We ran LDA on palladium diselenide (PdSe2) in #205 and found that its average volume per atom is 19 Å³ per atom. Experiment gives PdSe2 (Pbca) a volume of 21.20 Å³/atom (diffraction). When RbLiIrCl6 in P-31m is calculated with PET-OMat-S (machine-learned potential), the average volume per atom is 28 Å³ per atom. When FeGaHf4 in #124 is calculated with PBEsol, the average volume per atom is 18 Å³ per atom. When orthorhombic barium metasilicate (+1.2% isotropic strain within the (001) plane) is calculated with PET-OMAD-S (machine-learned potential), the average volume per atom is 16 Å³ per atom. We ran PBEsol on CrRu8 in I4/mmm and found that its average volume per atom is 13 Å³ per atom. When Al3Cu4PtRu2 in #156 is calculated with BEEF-vdW, the average volume per atom is 15 Å³ per atom. When GaIn2PtZr4 in #99 is calculated with PBEsol, the average volume per atom is 20 Å³ per atom. When SeTi3 in #63 is calculated with vdW-DF-cx, the average volume per atom is 16 Å³ per atom. When Zr4WN5 in R-3m is calculated with PBEsol, the average volume per atom is 11 Å³ per atom. When mu-Co7Nb6 in #166 (-2% [0001] uniaxial strain) is calculated with PET-OMat-S (machine-learned potential), the average volume per atom is 14 Å³ per atom. When Au3BiTe4 in #139 is calculated with PET-MAD-S 1.6 (machine-learned potential), the average volume per atom is 27 Å³ per atom. We ran r2SCAN on Fe4SiTi3 in #229 (external pressure of 15 GPa) and found that its average volume per atom is 11 Å³ per atom. When MoCoSi in Pnma is calculated with r2SCAN, the average volume per atom is 12 Å³ per atom. When GaNiW6 in #200 is calculated with PBEsol, the average volume per atom is 15 Å³ per atom. We ran r2SCAN on Ag2MnSb2Se6 in #12 and found that its average volume per atom is 24 Å³ per atom. We ran r2SCAN on Hf4CoNi3Si4 in Pm and found that its average volume per atom is 14 Å³ per atom. When Co2Hf3Pt2Si5 in #25 is calculated with r2SCAN, the average volume per atom is 16 Å³ per atom. We ran r2SCAN on In2Se6Sn3 in #162 and found that its average volume per atom is 28 Å³ per atom. We ran PBEsol on LuOPV in #51 (+2% isotropic strain within the (100) plane) and found that its average volume per atom is 17 Å³ per atom. We ran PBEsol on germanium monoxide (GeO) in #64 and found that its average volume per atom is 14 Å³ per atom. When Mg2Sn3O8 in C2/m is calculated with SevenNet-l3i5 (machine-learned potential), the average volume per atom is 13 Å³ per atom. We ran PBEsol on MnFePtNi in Pmmm (at 3 GPa) and found that its average volume per atom is 12 Å³ per atom. When GeHfO8Si2 in #143 is calculated with PBEsol, the average volume per atom is 19 Å³ per atom. We ran PBEsol on AlAs3N3Sb5 in #156 and found that its average volume per atom is 20 Å³ per atom.